Simulation summary

When Ba1 Si1 Zn3 in R3m is calculated with DFT-LDA, the formation energy is 0.03 eV per atom. Measurements on unstrained In2 Se4 Zn1 (I-4) find a volume of 26.60 Å³/atom (diffraction). When In2 Se4 Zn1 in P-42m (ε_biax = -2% in the (001) plane) is calculated with DFT (PBEsol), the volume is 26.0 Å³ per atom. We ran DFT-LDA on In1 Ni2 Pt2 Sc2 Zn1 in P-4m2 (remark: doubtful: it includes the strain energy of another functional's geometry) and found that its formation energy is -0.69 eV per atom. When Cu1 In3 Sb2 Te2 in P-4m2 (uniaxial strain ε = -1% along [100]) is calculated with r2SCAN meta-GGA, the energy relative to the unstrained cell is 0.621 meV/atom and the uniaxial stress, positive in tension is -0.609 GPa.